Calculated properties

Task: estimate the LDA result for barite-type lead sulfate.
Answer: V/N 12.5 Å³ per atom

As measured, Tl2BiP2S7 (C2/c) has a volume of 25.30 Å³/atom (175 K, diffraction).
Task: estimate the optB86b-vdW result for Tl2BiP2S7 (space group No. 15).
Answer: V/N 25.4 Å³ per atom

When CuHg(SeO3)2 (P21/c) is measured, the volume is 14.51 Å³/atom (293 K, diffraction).
Q: What does r²SCAN+D4 give for CuHg(SeO3)2 (space group No. 14)?
A: The V/N is 14.5 Å³ per atom.

Experiment gives V5O9 (P-1) a volume of 10.09 Å³/atom (diffraction).
Q: What does PBE give for Magnéli phase V5O9?
A: The V/N is 10.2 Å³ per atom.

Experimentally, NaLuS2 (R-3m) has a volume of 21.69 Å³/atom (300 K, diffraction).
Q: What does OFR2 give for sodium lutetium sulfide (space group No. 166)?
A: The V/N is 21.0 Å³ per atom.

Task: estimate the r²SCAN+rVV10 result for Pd2ZrSn (space group Fm-3m).
Answer: V/N 17.7 Å³ per atom

Experimentally, TiNi (P21/m) has a volume of 13.64 Å³/atom (diffraction).
Q: What does vdW-DF2 give for B2 TiNi (space group Pm-3m)?
A: The V/N is 14.4 Å³ per atom.

When Rh2S3 (Pbcn) is measured, the volume is 15.54 Å³/atom (diffraction).
Q: What does MACE-MPA-0 (a learned potential that was trained on PBE), at its own relaxed structure and not DFT's give for rhodium(III) sulfide (space group No. 60)?
A: The V/N is 16.3 Å³ per atom.